Calculated properties

| Compound | Symmetry | expt. | Functional | Atomic volume [Å^3/atom] |
|---|---|---|---|---|
| hexagonal SrSn₃O₄ | P-62c | - | HSE06 hybrid DFT | 18.2 |
| tetragonal Rh₂MoO₆ | P4₂/mnm | volume 10.68 Å³/atom (diffraction) | r2SCANh | 10.6 |
| KLaAl4Si4 | P-3m1 | - | r2SCAN meta-GGA | 23.1 |
| orthorhombic HfSnO₄ | Pmc2₁ | - | PBE0 | 13.8 |
| tetragonal PaMn₂ | I4/mmm | - | r2SCAN meta-GGA | 18.4 |
| KBeBAs2 | I-4m2 | - | r2SCAN+rVV10 | 18.1 |
| hexagonal titanium dichloride | P6₃/mmc | - | HSE06+D3 | 19.7 |
| tetragonal ordered Sn₀.₁Ge₀.₄Si₀.₅ | I-4 | - | HSE06 hybrid DFT | 22.3 |
| BaLa2Hf(BO3)4 | P-1 | - | r2SCAN meta-GGA | 13.1 |
| CuAu-type MgIn | - | volume 23.03 Å³/atom (diffraction) | r2SCAN+rVV10 | 22.4 |
| MgBe3Se4 | P-43m | - | r2SCAN+rVV10 | 19.2 |
| tetragonal AgBe₂InTe₄ | I-42m | - | HSE06 hybrid DFT | 27.8 |
| monoclinic KBaYS₃ | C2/m | - | r2SCAN meta-GGA | 28.2 |
| orthorhombic ordered Ga₀.₅Al₀.₅N | Pmc2₁ | - | r2SCAN+rVV10 | 10.8 |
| La2IrO6 | P21/c | - | r2SCAN meta-GGA | 14.7 |
| KBaBiUO7 | Imma | - | HSE06 hybrid DFT | 16.1 |
| monoclinic Be₅Al₆O₁₄ | P2₁ | - | r2SCAN meta-GGA | 8.0 |
| LiIn2GaAs2Se2 | P-4m2 | - | r2SCAN+rVV10 | 25.5 |
| Rb4Li6Mg5H7F13 | Pmmm | - | r2SCAN+rVV10 | 11.3 |
| tetragonal Pd₄Au₃Pb | P4/mmm | - | r2SCAN meta-GGA | 16.9 |
| monoclinic BaTiOF₄ | C2 | BaTiOF4 (Pbcm): volume 14.02 Å³/atom (diffraction) | r2SCANh | 14.2 |
| Sr2Ir | Fm-3m | - | r2SCAN+rVV10 | 30.7 |
| Hf5Tc3O | P4/mmm | - | DFT (PBEsol) | 16.2 |
| 15R-zinc sulfide | - | volume 19.85 Å³/atom (15-layer polytype, diffraction) | r2SCANh | 19.6 |